First-principles data

GeSi5N8 (Pm), C substituting for N (site 8 of 8), 1 in 24; RPBE+D3; total magnetization of the cell 1 Bohr magnetons; maximum spin magnetic moment on a single atom 0.357 Bohr magnetons
carbon, Li on a lattice site (Li_C) in a sheet, 1 out of 32; PW91 (remark: doubtful); E_vac − E_F 3.42 eV
NiFe (R-3m), (10-10) surface, 4.4 Å film; PET-OMat-S (machine-learned potential); E_surf 2.29 J/m²
Ca3MgF8 (Immm); PET-MAD-S 1.6+D3(BJ) (machine-learned potential); ΔH_mix relative to MgF2 (P42/mnm) and CaF2 (P42/mnm) 25.69 meV atom⁻¹
Li2TaNbO6 (R-3), (11-20) surface, 10.4 Å film; PBE (remark: doubtful: the cells may differ in a second way, such as a distortion that only some of them made, so their differences needn't come from the stated change); computed E_gap 3.28 eV
paraelectric SbSI (Pnma), neutral S vacancy, 24-atom cell, from the pure elements; SevenNet-0+D3(BJ) (machine-learned potential); formation energy 1.47 eV
chalcopyrite silver gallium selenide (I-42d); HSE06; computed E_gap 1.31 eV; vs experimental value: band gap 1.83 eV (direct)
ordered W0.5Mo0.5C (Pmm2), P at the C position (P_C) (next to 4 Mo and 2 W), 25% P doping; PBE; DOS within ~0.4 eV of E_F 0.220 states/eV per atom
InAl2N2As (P3m1), (11-20) surface, 7.0 Å film; PBEsol; conduction band minimum below the vacuum level 4.56 eV
TaMoS2Se2 (P-6m2), neutral Se-on-S antisite, 24-atom cell; LDA (remark: doubtful); DOS within ~0.4 eV of E_F 0.368 states/eV per atom
Ti2MnCo (P4/mmm); PBEsol (remark: without LO-TO splitting); highest-frequency Γ mode without LO–TO splitting 360 cm-1
half-Heusler LiMgAs; PBEsol; a-axis lattice constant 6.153 Å; mass per unit volume 3.027 g/cm³; ⟨d_NN⟩ 2.664 Å; mean separation ⟨d⟩ between arsenic and its 8 closest neighbors 2.664 Å; vs experimental value: a = 6.183 Å (cubic MgAgAs type (C1b, half-Heusler), X-ray powder diffraction)
PdIrCo3 (P2/m); PBEsol; DOS within ~0.4 eV of E_F 1.182 states/eV per atom; spin polarization near the Fermi level -42.26 %; maximum spin magnetic moment on a single atom 1.909 Bohr magnetons; ΔH_mix relative to Ir2Co3 (R-3m) and Pd2Co3 (R-3m) 30.29 meV atom⁻¹
AlCo (P-6m2), (11-20) surface, 8.1 Å slab; PBEsol; magnetization M 0.31 μ_B/atom
Fe2CoCu (Pmmm); SevenNet-l3i5 (machine-learned potential) (remark: without LO-TO splitting); highest-frequency Γ mode without LO–TO splitting 257 cm-1
ordered Sn0.2Ge0.8Se0.4Te0.6 (Cm), neutral H interstitial (H_i), 30-atom supercell, elemental reference states; WC (remark: doubtful: it includes the strain energy of another functional's geometry); formation energy 1.36 eV
2H-silver, In on a lattice site (In_Ag), 6.25% In doping; PBEsol; DOS within ~0.4 eV of E_F 0.275 states/eV per atom
GaAlN2 (Pmn21); PBEsol; computed E_gap 2.90 eV
strontium diazenide (I4/mmm); r2SCAN; a-axis lattice constant 3.810 Å; unit-cell parameter c 6.288 Å; vs experimental value: a = 3.805, c = 6.296 Å (298 K, powder X-ray diffraction)
ordered Ga0.375Al0.625N (P3m1), Pb at the Ga position (Pb_Ga) (site 2 of 3), 11.1% Pb doping; PBE+D3; computed widest gap in the density of states around E_F 1.412 eV; computed energy separation between the highest filled and lowest empty states 0.000 eV
Si6CN7 (Pm), intermediate pair; PBEsol (remark: doubtful: the moment doesn't fit the electron count, so bands are partly filled on this k-mesh); total magnetization of the cell 1.5 Bohr magnetons; maximum spin magnetic moment on a single atom 0.332 Bohr magnetons
SnOS (P2_13), (0 0 1) surface, 5.7 Å slab; HSE06@PBE; computed E_gap 1.45 eV
RuNiAl2 (P4/mmm); PET-OMat-S (machine-learned potential); heat of formation -0.69 eV/atom
Cr3Te (Fm-3m); LDA; heat of formation 0.43 eV/atom
beta-molybdenum digermanide (I4/mmm), (0 0 1) surface, 16.4 Å slab; PBE+rVV10L; DOS within ~0.2 eV of E_F 0.499 states/eV per atom
TiNbO4, (010)-oriented film, ~10 Å slab cut parallel to {110} of the tetragonal parent structure, with S occupying the outermost O sites; PW91; DOS within ~0.2 eV of E_F 0.538 states/eV per atom
zirconium carbosulfide MAX phase, neutral S vacancy defect (Vac_S), 32-atom supercell, elemental reference states; PET-OMAD-S (machine-learned potential); formation energy 4.06 eV
HfSnO4 (P-42_1m), (1 0 0) surface, 4.8 Å slab; PBE; ⟨d_NN⟩ 1.990 Å; film thickness t from the outermost nuclear positions 4.450 Å; minimum interatomic distance 1.966 Å
TiMoN2 (P-6m2), (11-20) surface, 3.5 Å slab; RPBE; E_vac − E_F 3.37 eV
ordered Sn0.5Ge0.5O2 (Cmmm), (0 1 0) surface, 6.6 Å slab; r2SCAN+rVV10 (remark: doubtful: it includes the strain energy of another functional's geometry); E_surf 1.40 J/m²
ordered In0.875Al0.125N (P-42m); PET-OMat-S (machine-learned potential); heat of formation -0.13 eV/atom
Mg2Al5 (I4/mmm), Cd at the Mg position (Cd_Mg), 1 out of 10; PBEsol; a-axis lattice constant 2.905 Å; unit-cell parameter c 29.33 Å; average nearest-neighbor distance at the 12-coordinate dopant site 2.968 Å; relative change in mean atomic volume 0.015 %